Calculated properties

Nb4Mn (space group I4/m) was studied in PET-OMat-S (machine-learned potential), where its compression modulus equals 178 GPa.

CdZn$_{3}$Se$_{3}$Te (space group Ima2, orthorhombic) was studied in PET-MAD-S 1.6+D3(BJ) (machine-learned potential), where its compression modulus equals 55 GPa.

Cd$_{5}$MnPt$_{6}$ (space group Immm, orthorhombic) was studied in SevenNet-0 (machine-learned potential), where its compression modulus equals 150 GPa.

Ta$_{3}$Ti$_{4}$ (space group I4/mmm, tetragonal) was studied in GGA-PBEsol, where its compression modulus equals 147 GPa.

Ru3Cu7 (space group Cm) was studied in SevenNet-l3i5 (machine-learned potential), where its compression modulus equals 160 GPa.

Nb2Ni (space group Fmmm) was studied in HSE, where its compression modulus equals 196 GPa.

Within PET-OMat-S (machine-learned potential), Ag$_{2}$CdSiSe$_{2}$Te$_{2}$ (space group Cm, monoclinic) is found to have a compression modulus of 42 GPa.

Within r²SCAN, Ti$_{2}$Ir$_{2}$Co$_{2}$CdGa (space group P$\bar{4}$m2, tetragonal) (fixed Ti$_{2}$Ir$_{2}$Co$_{2}$ZnGa cell) is found to have a compression modulus of 246 GPa.

Within PET-OMat-S (machine-learned potential), Pb2CdSnTe4 (space group Cmme) is found to have a compression modulus of 40 GPa.

Within HSE06+D3(BJ), EuRuAs (space group P4/nmm, tetragonal) is found to have a compression modulus of 84 GPa.

In$_{6}$GaN$_{7}$ (space group R3, rhombohedral) was studied in SevenNet-l3i5+D3(BJ) (machine-learned potential), where its compression modulus equals 137 GPa.

Within r²SCAN, LiNbRuGe (space group F$\bar{4}$3m, cubic) is found to have a compression modulus of 181 GPa.

Ca$_{3}$Fe$_{2}$O$_{6}$ (space group R$\bar{3}$c, rhombohedral) was studied in MACE-MPA-0 (machine-learned potential), where its compression modulus equals 117 GPa.

MoPtB2 (space group Pnma) was studied in SevenNet-l3i5 (machine-learned potential), where its compression modulus equals 217 GPa.

Within r2SCAN+rVV10, WSTe (space group P2/m, monoclinic) is found to have a compression modulus of 46 GPa.

Within MACE-MPA-0 (machine-learned potential), Ba$_{4}$Zr$_{3}$Se$_{10}$ (space group I4/mmm, tetragonal) is found to have a compression modulus of 51 GPa.

AuBiS (space group P1, triclinic) was studied in GGA-PBEsol, where its compression modulus equals 35 GPa.

Ni$_{2}$CuSn$_{4}$ (space group R$\bar{3}$m, rhombohedral) was studied in GGA-PBEsol, where its compression modulus equals 102 GPa.

Within MACE-MPA-0 (machine-learned potential), La2ErAg (space group I4/mmm) is found to have a compression modulus of 40 GPa.

Within vdW-DF2, VO$_{2}$ (vanadium(IV) oxide) (space group Fm$\bar{3}$m, cubic) is found to have a compression modulus of 235 GPa. In the lab, VO2 (monoclinic M1, P21/c) shows a bulk modulus of 213 GPa (300 K, high-pressure powder XRD).

CrPt$_{5}$ (space group P4/mmm, tetragonal) was studied in MACE-MPA-0 (machine-learned potential), where its compression modulus equals 233 GPa.

Within MACE-MPA-0 (machine-learned potential), Mn$_{3}$FePd$_{2}$Ni$_{6}$ (space group Pmm2, orthorhombic) is found to have a compression modulus of 164 GPa.

Within SevenNet-0 (machine-learned potential), Cs2Eu2AsSb (space group P4mm) (remark: doubtful: it relaxed to a cell whose proportions differ from the given one's by over 8%) is found to have a compression modulus of 16 GPa.

Ga2AlAs2Bi (space group P3m1) (on the lattice of Ga2AlAs2Sb) was studied in PET-OMAD-S (machine-learned potential), where its compression modulus equals 62 GPa.

Cu$_{8}$Ga (space group I4/mmm, tetragonal) was studied in MACE-MPA-0 (machine-learned potential), where its compression modulus equals 125 GPa.

BaHg$_{2}$P$_{2}$ (space group P$\bar{3}$m1, trigonal) was studied in PET-MAD-S 1.6 (machine-learned potential), where its compression modulus equals 53 GPa.

Sc3Al (space group Pm-3m) was studied in LDA, where its compression modulus equals 69 GPa.

Pt$_{3}$Si (space group Pm$\bar{3}$m, cubic) was studied in GGA-PBEsol, where its compression modulus equals 262 GPa.

Within PET-OMat-S (machine-learned potential), WIrCo$_{2}$ (space group Cmcm, orthorhombic) is found to have a compression modulus of 274 GPa.

Within rev-vdW-DF2, SnZnS$_{2}$ (space group P3m1, trigonal) is found to have a compression modulus of 33 GPa.

Sc$_{5}$Sn$_{4}$ (space group C2/m, monoclinic) was studied in PET-MAD-S 1.6 (machine-learned potential), where its compression modulus equals 71 GPa.

3R-tungsten disulphide was studied in rev-vdW-DF2, where its compression modulus equals 59 GPa. Experiment gives WS2 (P63/mmc) a bulk modulus of 61 GPa.